## GaPtLi₂ (space group F4̄3m)
DFT-PBEsol results
volume: 13.4 Å³/atom
lab value: volume = 13.97 Å³/atom (diffraction)

## GeCoSi (space group F4̄3m)
vdW-DF-cx results
formation energy: -0.25 eV/atom

## Ga₂Ca (space group R3̄m), lattice parameters set to CaSi₂ values
DFT-PBEsol results
density of states within about 0.2 eV of the Fermi level: 0.790 states/eV per atom
mean Fermi velocity: 5.256 10⁵ m/s

## rutile SnO2 (space group P42/mnm), started as Pnnm
DFT-HSE06 results
calculated band gap: 2.36 eV
lab value: band gap = 3.7 eV (n-type)